crystal, symmetry, method, incompressibility [GPa], experimental value
Zr₄BN, No. 115, r2SCAN, 122, -
Mo₅TcGe₆Si₆, No. 13, r2SCAN, 193, -
indium niobium molybdenum oxide InNbMoO₇, No. 11, r²SCAN+rVV10, 88, -
Sc₃Zr₆Ga₂Ge₆Te, No. 59, r²SCAN+rVV10, 99, -
Ta2Ga5Al, P-4m2, r²SCAN+rVV10, 149, -
SrY₂Si₃O₁₀, No. 2, r2SCAN, 98, -
Sc₇O₆N₂, No. 2, r2SCAN, 177, -
zirconium nitride fluoride, No. 166, r²SCAN+rVV10, 193, -
Co2NiGe6, Immm, r2SCAN, 135, -
Cd₂SnGeN₄, No. 82, r2SCAN, 147, -
Hf5Ti2N8, Immm, r2SCAN, 256, -
Sc₃AsSe, No. 129, PBEsol, 89, -
Cu16CdGa15Se16S15At, P1, PBEsol, 75, -
hafnium manganese germanide HfMnGe, No. 62, r2SCAN, 129, -
π-tin monoselenide, -, r²SCAN+rVV10, 26, "SnSe (alpha-SnSe, GeS type, orthorhombic Pnma): bulk modulus = 31.1 GPa (synchrotron powder XRD in DAC)"
sodium vanadium chloride Na₂VCl₆, No. 147, r²SCAN+rVV10, 11, -
Hf₂Co₂SbAs, No. 122, r2SCAN, 160, -
NaCa₁₄B₅N₁₅, No. 83, r2SCAN, 86, -
monoclinic indium vanadate, No. 12, r²SCAN+rVV10, 133, "InVO4 (CrVO4-type, Cmcm): bulk modulus = 69 GPa"
molybdenum chromium aluminum silicide MoCrAl₃Si, No. 5, r2SCAN, 139, -
CsLiNi12Sb2O18, P-1, r²SCAN+U, 95, -
silver mercury gallium sulfide AgHg₂GaS₄, No. 121, r2SCAN, 63, -
thallium zirconium telluride TlZr₄Te₅, No. 194, r²SCAN+rVV10, 71, -
zinc azide, No. 5, r²SCAN+rVV10, 25, -